Simulation summary

- PtBi (space group P6_3/mmc), keeping the MnBi lattice: r²SCAN (remark: without LO-TO splitting) top optical phonon 103 cm⁻¹
- CoNi3Si8 (space group Pmmm), pressure: 10 GPa: PBEsol (remark: doubtful) density of states within about 0.4 eV of the Fermi level 0.158 states/eV per atom
- Zr2InC MAX phase, uniaxial strain ∥ [0001]: -1%: r²SCAN lattice constant a 3.369 Å, lattice constant c 14.90 Å, density 7.012 g/cm³, mean distance to the nearest neighbour 2.518 Å, shortest distance from In to its first shell of neighbours 3.162 Å, longest distance from In to its first shell of neighbours 3.369 Å [observed: unstrained Zr2InC (P63/mmc): a = 3.349 Å (powder, X-ray diffraction), density 7.1 g/cm³]
- Ru2Ir (space group Immm): SCAN (remark: doubtful: it includes the strain energy of another functional's geometry) energy of formation 0.02 eV per atom
- ScLaCrGa6 (space group F-43m): PBE energy of formation -0.40 eV per atom
- α-Li2O, pressure: 4 GPa: GW (G0W0 from LDA) calculated band gap 7.92 eV [observed: Li2O (Fm-3m) at ambient pressure: band gap 8.0 eV (single crystal)]
- Ba2TiOF6 (space group Cc), uniaxial strain ∥ [010]: +3%: PBEsol lattice constant a 11.28 Å, lattice constant b 9.546 Å, lattice constant c 7.158 Å, density 4.893 g/cm³, mean distance to the nearest neighbour 2.164 Å, shortest distance from Ti to its first shell of neighbours 1.747 Å [observed: Ba2TiOF6 (Cc): a = 11.446, b = 9.304, c = 7.252 Å (diffraction structure refinement, on the paper's own axes)]
- LaYAl2O6 (space group Imm2): MACE-MPA-0 (machine-learned potential) (remark: without LO-TO splitting) top optical phonon 725 cm⁻¹
- ordered Hf0.5Zr0.25Ti0.25O2 (space group C222): PBEsol (remark: without LO-TO splitting) top optical phonon 823 cm⁻¹
- VHf2NbO8 (space group Cmm2): PBEsol largest spin moment on one atom 1.675 μB
- ScAuGa (space group P63mc): PET-MAD-S 1.6 (machine-learned potential) volume 18.5 Å³ per atom
- CuNdO2 (space group I41/amd): PBE net moment 0.73 μB per atom